Q: What does GGA-PBEsol give for O substituting for N (site 6 of 6) in Hf₂Zr₃TiN₆ (space group P3m1, trigonal) (16.7% O substitution)?
A: The lattice constant a is 3.162 angstrom, the unit-cell edge length c is 15.61 angstrom, the mean dopant–neighbour distance over the 6 closest atoms is 2.309 angstrom and the relative variation of the volume per atom is 0.056 %.

Task: estimate the vdW-DF-C09 result for Ba₃HfNb₂O₉ (space group P4/mmm, tetragonal).
Answer: N(E) within ~0.4 eV of E_F 0.177 states/eV per atom

Q: What does r²SCAN give for ordered PdSi₀.₇₅Ge₀.₂₅ (space group Pm, monoclinic) (remark: doubtful: it includes the strain energy of another functional's geometry)?
A: The E_form is -0.48 eV atom⁻¹.

Q: What does DFT-LDA give for a (110)-oriented surface of 3C-SiC (space group F4̄3m, cubic) (hydrogen-terminated film, 9.3 Å thick)?
A: The VBM depth below vacuum is 5.24 eV.

Q: What does r²SCAN give for CaMg₂N₂ (space group P3̄m1, trigonal)?
A: The volume per atom is 13.1 Å^3/atom.

Q: What does PBE+D3(BJ) give for P substituting for Se (site 3 of 3) in ordered In₀.₅Ga₀.₅Se₀.₇₅Te₀.₂₅ (space group P3m1, trigonal) (8.33% P substitution)?
A: The lattice constant a is 3.974 angstrom, the unit-cell edge length c is 16.18 angstrom, the mean dopant–neighbour distance over the 3 closest atoms is 2.513 angstrom and the relative variation of the volume per atom is -1.643 %.

Task: estimate the GGA-PBEsol result for rock-salt ZnO (space group Fm3̄m, cubic).
Answer: volume per atom 9.7 Å^3/atom
When ZnO (P63mc) is measured, the volume is 11.80 Å³/atom (diffraction).

Q: What does HSE give for a (001)-oriented surface of La₃SiI₅ (space group P1̄, triclinic) (film thickness 9.1 Å)?
A: The VBM depth below vacuum is 4.28 eV.

Q: What does GGA-PBEsol give for neutral Li in an interstitial position in ordered KBr₀.₅Cl₀.₅ (space group P4/mmm, tetragonal) (32-atom cell, chemical potentials of the pure elements) (remark: doubtful)?
A: The formation energy is 1.46 eV.

Task: estimate the GGA-PBEsol result for the (11-20) surface of LiBaBi (space group P-6m2) (7.3 Å film).
Answer: calculated bandgap energy 0.00 eV

Task: estimate the PBE+D3 result for ordered ZnSn₀.₅Si₀.₂₅Ge₀.₂₅N₂ (space group P1, triclinic).
Answer: electron effective mass 0.17 m_e

Task: estimate the SevenNet-l3i5 (machine-learned potential) result for the neutral Ti vacancy (site 1 of 2) in ordered Ba₀.₅Sr₀.₅TiO₃ (space group Cm, monoclinic) (30-atom cell, chemical potentials of the pure elements).
Answer: formation energy 13.91 eV

Task: estimate the GGA-PBE result for Ta substituting for Ti (site 1 of 3) in TiSiC₂ (space group P3m1, trigonal) (1 in every 9 substituted) (remark: doubtful: it includes the strain energy of another functional's geometry).
Answer: substitution energy E_sub 0.35 eV

Q: What does r²SCAN give for Co2Al3 (space group C2/m) (remark: doubtful: it includes the strain energy of another functional's geometry)?
A: The E_form is -0.30 eV atom⁻¹.

Task: estimate the GGA-PBEsol result for Zr substituting for Nb in NbMo₃N₄ (space group P6̄m2, hexagonal) (1 in every 4 substituted).
Answer: lattice constant a 2.866 angstrom, unit-cell edge length c 11.36 angstrom, mean dopant–neighbour distance over the 6 closest atoms 2.237 angstrom and relative variation of the volume per atom 0.786 %

Q: What does PET-OMat-S (machine-learned potential) give for Sb substituting for Ti in vacancy-ordered double perovskite Rb2TiCl6 (space group Fm-3m) (1 in 4)?
A: The substitution energy E_sub is 4.28 eV.